DFT results

[rVV10] MnCoCl2Br2 [C2/m] (remark: not the ground state): E_f = -0.9 eV/atom
[DFT (r2SCAN)] Ba2ScSbO6 [Fm-3m]: calculated direct band gap = 4.241 eV [expt.: band gap 4.2 eV (powder, diffuse reflectance)]
[DFT-PBE] B4 MgO: harmonic mean of the directional hole effective masses = 0.942 m_0
[DFT (LDA)] HfZr3S2Se6 [Pm], +3% uniaxial strain along [010]: calculated direct band gap = 0.311 eV
[MACE-MPA-0 (machine-learned potential)] Na2TiMoO6 [P4/mmm] (remark: without LO-TO splitting): highest phonon wavenumber at q = 0 (without LO–TO splitting) = 815 cm-1
[GFN1-xTB (tight binding)] Ge5Si7 [Cm], under biaxial strain of +0.5% in the (001) plane (remark: doubtful: the gap is so narrow that the bands may be inverted): electron effective mass = 0.29 m_0
[DFT (LDA)] HfNbN2 [P-6m2]: average DOS within approximately ±0.2 eV of the Fermi level = 0.397 states/eV per atom, average electron speed at the Fermi level = 3.708 10⁵ m/s
[MACE-MPA-0 (machine-learned potential)] In6PAs5 [P3m1] (remark: without LO-TO splitting): highest phonon wavenumber at q = 0 (without LO–TO splitting) = 304 cm-1
[hybrid DFT (HSE06)] ScAlN2 [P4/mmm], under biaxial strain of -1.5% in the (100) plane: calculated energy band gap = 1.7 eV
[DFT (r2SCAN)] W2Ni [I4/mmm] (remark: doubtful: it includes the strain energy of another functional's geometry): E_f = 0.3 eV/atom
[PW91] Si3GeC2 [Cc], under biaxial strain of +1.2% in the (001) plane: calculated energy band gap = 0.2 eV
[HSE06@PBE] Mg3PH3 [Pm-3m]: calculated direct band gap = 3.511 eV
[GW (G0W0@LDA)] Cs2HgSe [Fm-3m], cell parameters taken from Cs2HgTe: calculated direct band gap = 2.732 eV
[DFT-PBE] LuGa3O6 [Cm]: E_f = -2.3 eV/atom
[rigid-ion Morse (force field)] MgZnO2 [Pmn21], uniaxial [001] strain of -1.6% (remark: without LO-TO splitting): highest phonon wavenumber at q = 0 (without LO–TO splitting) = 693 cm-1
[DFT-PBE] Ru6Rh7Co [P3m1]: volume per atom = 14 Å³ per atom